Calculated properties

crystal  symmetry  case  method  remark  result  experiment
HfMn2V  Fm-3m, no. 225  -  BLYP  doubtful  average volume per atom 14 Å3/atom  -
Zn3SSeTe  P3m1  +1.5% biaxial strain in the (0001) plane  DFT (PBE)  -  computed minimum direct energy gap 0.360 eV  -
Nb3WS8  P-6m2, no. 187  +1% biaxial strain in the (0001) plane  DFT-LDA  doubtful  density of electronic states g(E) within roughly 0.4 eV on either side of the Fermi level 0.524 states/eV per atom  -
Li2NaF3  P2_1/m, no. 11  -  PBE+D4  doubtful: it includes the strain energy of another functional's geometry  ΔEf -2.9 eV atom⁻¹  -
GeC  P6_3/mmc, no. 194  -  rev-vdW-DF2  -  average volume per atom 16 Å3/atom  -
Ca3CSe  Pm-3m, no. 221  -  rSCAN  -  computed E_gap 0.0 eV  -
Zn7MgO8  Cm, no. 8  +1% uniaxial strain along [100]  DFT (PBEsol)  -  harmonic mean of the directional hole effective masses 0.516 m0; energy relative to the unstrained structure 0.436 meV atom⁻¹; uniaxial stress σ (positive in tension) 1.300 GPa  -
Cd3Ca2Si  R-3m, no. 166  -  DFT (PBE)  -  density of electronic states g(E) within roughly 0.2 eV on either side of the Fermi level 0.482 states/eV per atom  -
Nb2TaZrN4  R-3m, no. 166  at 12 GPa  DFT (PBEsol)  -  average volume per atom 10 Å3/atom  -
YScSi2O7  C2  -  DFT (PBE)  -  average volume per atom 12 Å3/atom  -
fluorite-type CoSi2  -  at 3 GPa  DFT (PBE)  -  average volume per atom 13 Å3/atom  CoSi2 (Fm-3m) at ambient pressure: volume = 12.87 Å³/atom (diffraction)
Ti3CaBa2O9  P-3m1, no. 164  -  DFT-LDA  doubtful  harmonic mean of the directional hole effective masses 1.153 m0  -